Calculated properties

| compound | symmetry | system | observed | method | net moment [μB/atom] |
|---|---|---|---|---|---|
| GdOSi | C2/m, #12 | - | - | TASK | 0.0 |
| Ir3Fe3Cu2 | Cmmm | -3.6% biaxial strain in the (001) plane | - | DFT-LDA | 1.1 |
| PuS (plutonium monosulfide) | P6₃/mmc, #194 | from an initial WZ structure | - | SOGGA | 2.9 |
| Co₁₁NiRu₂Zn₂ | I4/mmm, #139 | -1% biaxial strain parallel to (001) | - | GGA-PBEsol | 0.7 |
| Mg₂MnO₆Te | P1, #1 | parallel (FM) spin order | - | r2SCAN meta-GGA | 0.5 |
| BiErZr | P4/nmm, #129 | - | - | MGGAC | 0.9 |
| BiCo₂Cu₂In | P3m1, #156 | - | - | HSE06 hybrid DFT | 0.5 |
| Br₁₂OsS₂ | C2/m, #12 | in the OsSe₂Br₁₂ lattice | - | r2SCAN meta-GGA | 0.1 |
| Co₂Mg₃Y | P6/mmm, #191 | - | - | HSE03 | 0.6 |
| Al₅CoIr₄ | P4/mmm, #123 | +2.4% biaxial strain parallel to (001) | - | DFT-LDA | 0.0 |
| Co₄Ni₃Pt | P3m1, #156 | - | - | r2SCAN+rVV10 | 1.2 |
| Co₃IrNbTa | R3m, #160 | - | - | DFT-LDA | 0.0 |
| Ge₂MnNiY | I4̄m2, #119 | - | - | r2SCAN meta-GGA | 0.8 |
| EuOBr (europium oxybromide) | P4/nmm, #129 | uniaxial strain ε = +0.8% along [001] | - | rev-vdW-DF2+SOC | 2.0 |
| RbFe2F5 | Imma | - | - | r2SCAN meta-GGA | 0.0 |
| hexagonal dysprosium oxide | - | - | - | r2SCAN meta-GGA | 2.0 |
| L10 NiFe | P4/mmm | +3.38% shear strain between [100] and [001] | unstrained NiFe (alloy, Fm-3m): saturation moment per atom 1.64 μB (magnetic induction) | r2SCAN meta-GGA | 1.8 |
| Al₉CoMoRu | R3, #146 | - | - | r2SCAN meta-GGA | 0.1 |
| CoRuNi16 | C2/m | - | - | HSE12s | 1.0 |
| CrAs₂ (chromium diarsenide) | Pnnm, #58 | ↑↑↓↓ | - | r2SCAN meta-GGA | 0.0 |
| CoFeSi | P6₃/mmc, #194 | - | - | r2SCAN meta-GGA | 1.1 |
| Co₅Ge₃Pd | Amm2, #38 | - | - | GGA-PBEsol | 0.5 |
| AlFe₂Ti | P4/mmm, #123 | (100) biaxial strain, ε_∥ = -2.25%, ε_⊥ = 0 | unstrained AlFe2Ti (phase not stated): saturation moment per atom 0.0275 μB (4.2 K) | WC | 0.0 |
| Co₃Ru₇W₂ | Pm, #6 | - | - | GGA-PBEsol | 0.0 |